MnFeP2Se6, ultrathin sheet
functional: PBEsol
largest local magnetic moment (spin contribution): 3.902 μ_B

NaLaRu2O6 (I-42m), -0.8% biaxial strain in the (001) plane
functional: PBE
largest local magnetic moment (spin contribution): 1.055 μ_B
energy relative to the unstrained structure: 1.445 meV per atom
average of the two in-plane principal stresses (tension taken as positive): -2.328 GPa

Cr3FeO6 (R3), -3% biaxial strain in the (0001) plane
functional: mBJ
largest local magnetic moment (spin contribution): 4.092 μ_B

Mn3ZnTe4 (P-43m, no. 215), in the unit cell of ZnCd3Te4
functional: r2SCAN
largest local magnetic moment (spin contribution): 4.486 μ_B

InNiSb (Pna21, no. 33)
functional: PBE
largest local magnetic moment (spin contribution): 0.000 μ_B

Eu4Au9Hg13 (P-6m2, no. 187)
functional: PBE+U
largest local magnetic moment (spin contribution): 6.740 μ_B

MnTiO3 (Imma)
functional: PBEsol
remark: not the ground state
largest local magnetic moment (spin contribution): 4.274 μ_B
measured: MnTiO3 (R-3): ordered moment = 4.529 μB (for Mn, 5 K, neutron powder diffraction)

ilmenite-type MnNiO3
functional: PBEsol
largest local magnetic moment (spin contribution): 2.527 μ_B
measured: ordered moment = 2.2 μB (for Mn, neutron diffraction)

NiZnTi2O6 (R3, no. 146), uniaxial [1-100] strain of -1%
functional: WC
largest local magnetic moment (spin contribution): 1.515 μ_B

CdCl2-type CoCl2 (R-3m), -1.6% uniaxial strain along [11-20]
functional: HSE06
largest local magnetic moment (spin contribution): 2.685 μ_B
measured: unstrained CoCl2 (rhombohedral, R-3m): ordered moment = 3.1 μB (for Co, neutron diffraction)

TiHf2NbO8 (P2, no. 3), uniaxial [010] strain of +0.75%
functional: PBEsol
largest local magnetic moment (spin contribution): 0.421 μ_B
energy relative to the unstrained structure: 0.165 meV per atom
σ_uniaxial (tensile > 0): 0.840 GPa

ZnFeC2O6 (R-3, no. 148)
functional: PBEsol+U
largest local magnetic moment (spin contribution): 3.726 μ_B

RbFeCl4 (rubidium tetrachloroferrate(III)) (P4/mmm, no. 123)
functional: r2SCAN
largest local magnetic moment (spin contribution): 3.821 μ_B

La2FeAlO6 (Fm-3m, no. 225)
functional: PBEsol
remark: doubtful: the run may have ended in a false, metastable or unconverged electronic or spin state
largest local magnetic moment (spin contribution): 3.752 μ_B
density of states within about 0.2 eV of the Fermi energy: 0.713 states/eV per atom
DOS spin polarization near EF: -21.46 %

Nb2Re2S5Se3 (P3m1, no. 156)
functional: PBE+D3(BJ)
remark: doubtful
largest local magnetic moment (spin contribution): 0.229 μ_B

CrGa2O4 (Fd-3m)
functional: r2SCAN
remark: not the ground state
largest local magnetic moment (spin contribution): 3.648 μ_B